DFT results

PBE gives rock-salt ZrN (Fm-3m) an average volume per atom of 12 A^3/atom. Experiment gives it a volume of 11.99 Å³/atom (diffraction).
PET-MAD-S 1.6 (machine-learned potential) gives tetragonal HfO2 an average volume per atom of 11 A^3/atom. In experiments on HfO2 (P21/c), the volume is 11.53 Å³/atom (diffraction).